Computed values

KO3Cl, (010) slab, t ≈ 8 Å, outermost O atoms replaced with S by LDA → ionization potential 6.33 eV
HgGeCl6, 2D sheet by LDA → ionization potential 7.57 eV
MnPtS4 in P2/m, No. 10, 2D sheet, 2-layer-thick film by rev-vdW-DF2 → ionization potential 5.93 eV
InAlN2 in Pna21, (010) surface, 13.3 Å film by PBE+D3 → ionization potential 5.58 eV
Ge2SSe in Pmc21, No. 26, 2D sheet, 3-layer-thick film by HSE06@PBE (remark: doubtful) → ionization potential 4.72 eV; vs experiment: Ge2SSe (alloy, Pnma): ionisation energy = 5.6 eV (XPS)
MgZn3S2Se2 in P3m1, (11-20) surface, 9.8 Å film by TPSS → ionization potential 5.87 eV
CsCl in Pm-3m, (110) surface, 14.0 Å film by HSE06@PBE → ionization potential 6.45 eV; vs experiment: CsCl (Pm-3m): ionisation energy = 7.71 eV (photoelectric threshold)
HfZrO4 (100) in Pmmn, No. 59, 3.6 Å thick by PBE → ionization potential 6.06 eV
Ga4PAsSb2 (010) in Cm, No. 8, 6.2 Å thick by rSCAN → ionization potential 5.15 eV
InOCl in Pmmn, No. 59, 2D sheet, thickness 1 layer by r²SCAN+rVV10 → ionization potential 8.02 eV
monoclinic HfO2 (010) in P21/c, No. 14, 7.8 Å thick by PBEsol → ionization potential 3.75 eV
Hg2ZnTe3, (010) slab, slab thickness ca. 13 Å, Miller indices {110} referred to the underlying cubic lattice by r²SCAN+D3(BJ)-ATM → ionization potential 5.04 eV
vacancy-ordered double perovskite Cs2PtI6 (111), 6.5 Å thick by PBEsol → ionization potential 5.45 eV
BiSbSe3 in R3m, No. 160, 2D sheet, 3-layer-thick film by r2SCAN (remark: doubtful) → ionization potential 5.43 eV
CdBe4Se5 in I-4m2, (100) surface, 3.7 Å film by PBEsol → ionization potential 5.18 eV
InGaSb2 in P3m1, (11-20) surface, 6.7 Å film by LDA → ionization potential 5.04 eV